DFT results

compound & space group & system & method & remark & result & experimental value \\
\hline
ThOSe & P4/nmm & - & SevenNet-l3i5 (machine-learned potential) & - & elastic tensor component C44 44.93 GPa; ν (Hill average) 0.317; longitudinal wave speed c_L in a polycrystal 4.343 km/s; aggregate shear-wave velocity V_S 2.246 km/s; Θ_D (elastic) 278.9 K & Debye temperature 368 K (PbFCl type, calorimetric, extrapolated to 0 K) \\
MoWO6 & P21/m & - & rVV10 & - & lowest Γ-point phonon frequency excluding acoustic modes (imaginary reported as negative) 43.71 cm^-1 & - \\
SnMg2Se3 & Immm & at the lattice parameters of Mg2SnS3 & DFT (PBEsol) & doubtful & low-frequency dielectric constant 34 & - \\
CuLi3F6 & Pna21 & - & DFT (PBE) & - & E_f -2.4 eV atom⁻¹ & - \\
LiNaH2 & P4/mmm & - & DFT (PBE) & - & volume 11 Å³ per atom & - \\
TiZrGe2 & P4/mmm & - & DFT (PBE) & - & volume 19 Å³ per atom & - \\
Ta2AuLiO6 & R3 & - & DFT (PBEsol) & - & volume 11 Å³ per atom & - \\
γ-SnF2 & P41212 & - & DFT (PBEsol) & - & volume 17 Å³ per atom & SnF2 (P212121): volume 18.11 Å³/atom (diffraction) \\
beta-Sn3N4 & P63/m & - & DFT (PBE) & doubtful: it includes the strain energy of another functional's geometry & E_f 0.4 eV atom⁻¹ & - \\
MoS2 & - & freestanding sheet, under an in-plane biaxial strain of +1.6% & DFT (PBEsol) & - & lowest Γ-point phonon frequency excluding acoustic modes (imaginary reported as negative) 280.5 cm^-1 & - \\
Eu6ZnIn & P-6m2 & - & PET-OMat-S (machine-learned potential) & - & E_f -0.1 eV atom⁻¹ & - \\
InGa2PAs2 & I-4m2 & - & GFN1-xTB (tight binding) & - & bulk elastic modulus 63 GPa & - \\
Fe3Si & Fm-3m & external pressure of 5 GPa & r2SCAN meta-GGA & - & mean density of states in a window of roughly ±0.2 eV centred on E_F 0.693 states/eV per atom; mean Fermi speed 4.217 10⁵ m/s; spin polarisation near the Fermi level -38.90 %; maximum local spin moment 2.629 μB & Fe3Si (Fm-3m) at ambient pressure: ordered moment 1.2 μB (for Fe) \\
InSc3Y4N8 & P2/m & [001] axis strained uniaxially by -2% & PET-MAD-S 1.6 (machine-learned potential) & - & volume 13 Å³ per atom & - \\
Ti2PbSrO6 & Fm-3m & - & SevenNet-0 (machine-learned potential) & - & E_f -2.8 eV atom⁻¹ & - \\
ilmenite-type MgGeO3 & R-3 & - & PET-MAD-S 1.6 (machine-learned potential) & - & bulk elastic modulus 181 GPa & bulk modulus 195 GPa (ilmenite, powder, isothermal, diamond anvil cell XRD) \\